DFT results

formula & space group & system & expt. & functional & remark & result \\
\hline
orthorhombic MgO₃V & Cmcm & - & - & DFT-PBE & - & crystallographic density Dx 2.87 g/cc; formation energy with respect to competing phases -23 meV atom⁻¹; E_coh 5.80 eV atom⁻¹ \\
tetragonal Mn₃O₂Sb₂Sr₂ & I4/mmm & - & - & DFT-r2SCAN & - & crystallographic density Dx 5.70 g/cc; E_coh 4.18 eV atom⁻¹; density of states at the Fermi level 0.228 per eV per atom \\
monoclinic Ag₂PdCl₄ (silver tetrachloropalladate) & P2₁/c & - & - & r²SCAN+rVV10 & - & formation enthalpy -0.7 eV atom⁻¹ \\
Mn3CoB4 & Pm & - & - & DFT-PBE & - & average volume per atom 8 Å³/atom \\
Sr(N3)2 & I422 & - & - & DD-RSH-CAM with spin-orbit coupling & - & offset of the lowest direct gap above the band gap calculated with DD-RSH-CAM 0.00 eV \\
tetragonal KLiMnTe₂ & I4̄m2 & - & - & DFT-r2SCAN & - & net magnetic moment μ 0.0 Bohr magnetons per atom \\
LiNiO2 & C2/c & - & LiNiO2 (R-3m): density = 4.8 g/cm³ & r²SCAN+U & - & crystallographic density Dx 4.86 g/cc; formation energy with respect to competing phases 16 meV atom⁻¹ \\
monoclinic AuKS₂ & C2/c & - & - & HSEsol & - & theoretical Eg 2.4 eV \\
rhombohedral BCu₃Se₃ & R3c & - & - & DFT-HSE06 & - & theoretical Eg 1.1 eV \\
Li2RaZn2O4 & C2/m & - & - & DFT-PBEsol & - & net magnetic moment μ 0.0 Bohr magnetons per atom \\
trigonal ordered GaAs₀.₅P₀.₅ & P3m1 & - & - & an optimally tuned hybrid (PBE-based, with a spin-orbit correction) & - & offset of the lowest direct gap above the band gap, calculated with the optimally tuned hybrid 0.00 eV \\
rhombohedral IrZn & R3̄m & - & - & DFT-r2SCAN & - & formation enthalpy -0.2 eV atom⁻¹ \\
rhombohedral IrLuSe₃ & R3̄ & - & - & DFT-r2SCAN & - & average volume per atom 23 Å³/atom \\
cubic Cu₁₃La & Fm3̄c & - & - & r²SCAN+rVV10 & - & net magnetic moment μ 0.0 Bohr magnetons per atom \\
Rb2AcBr5 & Pnma & - & - & HSEsol & - & formation enthalpy -2.1 eV atom⁻¹ \\
monoclinic Mo₇O₄₃P₁₂ & Cm & - & - & DFT-r2SCAN & - & crystallographic density Dx 3.41 g/cc; formation energy with respect to competing phases 29 meV atom⁻¹; E_coh 5.46 eV atom⁻¹; density of states at the Fermi level 0.17 per eV per atom \\
trigonal ordered Mg₁.₂₅Hg₀.₇₅F₃ & P3̄1m & - & - & DFT-r2SCAN & - & formation enthalpy -3.1 eV atom⁻¹ \\
cubic CsFeO₂ & Fd3̄m & - & - & r²SCAN linear response, Monte Carlo & - & Néel point calculated by the linear-response method 1151 K \\
orthorhombic Fe₃H₂Ni₃ & Cmmm & - & - & DFT-r2SCAN & - & formation enthalpy 0.0 eV atom⁻¹ \\
monoclinic ClF₃Hf & C2/m & - & - & DFT-HSE06 & - & theoretical Eg^dir 5.85 eV; crystallographic density Dx 4.82 g/cc; formation energy with respect to competing phases 137 meV atom⁻¹ \\
CoNiBe2 & Fm-3m & element: Ni, temperature: 1200, vacancies: 2 & - & PET-MAD, by classical dynamics & an upper limit & base-10 logarithm of the nickel tracer diffusivity D* (or its upper bound) at 1200 K and 2% vacancies on the Ni sublattice, by MD using a universal MLIP -7.82 cm²/s \\
triclinic CoF₄Li₂ & P1 & - & - & DFT-r2SCAN & - & average volume per atom 10 Å³/atom \\
tetragonal BeSiN₂ (beryllium silicon nitride) & P4₁2₁2 & - & - & the RPA on formation and cohesion (on PBEsol's orbitals) & - & random-phase-approximation (RPA) formation energy -1.28 eV atom⁻¹; E_coh (RPA) 5.58 eV atom⁻¹ \\
HfFeSb & Pnma & - & - & DFT-PBE & - & largest atomic magnetic moment 1.32 μ_B; saturation magnetic polarisation Js 0.00 T; spin polarization ratio at the Fermi energy (absolute value) 0.0 %; energetic preference for ferromagnetism over the lowest-lying alternative ordering -26 meV per magnetic atom \\
orthorhombic Bi₃In₂KNa₂ & Cmcm & - & - & r²SCAN+rVV10 & - & formation enthalpy -0.3 eV atom⁻¹ \\
tetragonal Be₄CdTe₅ & I4̄ & - & - & DFT-r2SCAN & - & average volume per atom 25 Å³/atom \\
MoSCl & F-43m & - & - & r²SCAN+rVV10 & - & net magnetic moment μ 0.0 Bohr magnetons per atom \\
Cu3NbS4 & I222 & - & - & HSE06, on the structure from r²SCAN+rVV10 & - & high-frequency dielectric constant (HSE06) 7.59 \\
orthorhombic Ga₂Gd₆Pd & Immm & - & - & DFT-r2SCAN & - & formation enthalpy -0.5 eV atom⁻¹ \\
orthorhombic CsBF₄ (caesium tetrafluoroborate) & Pnma & - & formation enthalpy = -1888 kJ/mol (298.15 K, National Bureau of Standards critical evaluation of thermochemical measurements) & r²SCAN0 & - & formation enthalpy -3.4 eV atom⁻¹ \\
orthorhombic Ac₂HfS₄Se & Pmc2₁ & - & - & r²SCAN+rVV10 & - & crystallographic density Dx 7.11 g/cc; E_coh 5.94 eV atom⁻¹ \\
tetragonal KLaO₆Ti₂ & P4/mmm & - & - & G0W0 with the Bethe-Salpeter equation (from r²SCAN) & estimated for the indirect exciton, with the direct one at 3.56 eV & theoretical optical energy gap from BSE on top of G0W0 3.28 eV \\